First-principles data

Heusler MnCo2Ge, pressurized to 8 GPa | DFT-LDA | calculated E_g: 0.0 eV [measured: MnCo2Ge (L21 Heusler, Fm-3m) at ambient pressure: band gap 0 eV (metallic, no gap)]
zirconium sulfocarbide MAX phase, biaxially strained by +2.4% in the (11-20) plane | revTPSS | calculated E_g: 0.0 eV [measured: unstrained Zr2CS (211 MAX phase, hexagonal, P63/mmc): band gap 0 eV (metallic, no gap)]
AlB3Sb4 in P-43m | r2SCAN meta-GGA (remark: doubtful: the gap is so narrow that the bands may be crossed or inverted) | calculated E_g: 0.1 eV
W2MoSi6 in Fmmm, uniaxial strain ε = +0.75% along [001] | DFT (PBEsol) | calculated E_g: 0.0 eV